Calculated properties

Formula  Space group  Functional  Result  measured
BMn$_{2}$Rh$_{6}$  Fm$\bar{3}$m  r2SCAN  states at the Fermi level per eV per atom of its element (Mn 3d) 0.33; states at the Fermi level per eV per atom of its element (Rh 4d) 0.78; states at the Fermi level per eV per atom of its element (B 2p) 0.18  -
Fe2(C2O4)(HPO4)2·4H2O  P21/c  r2SCAN+U+rVV10  elastic constant (C46) 12.9 GPa  -
GeLa$_{2}$N$_{4}$Sr  Cmcm  r2SCAN  mean Bader charge (Sr) 1.52 e; mean Bader charge (La) 1.86 e; mean Bader charge (Ge) 1.67 e; mean Bader charge (N) -1.73 e  -
Hf$_{2}$Ni  C2/m  r2SCAN  volume 18.1 Å³ per atom  Hf2Ni (I4/mcm): volume = 17.95 Å³/atom (diffraction)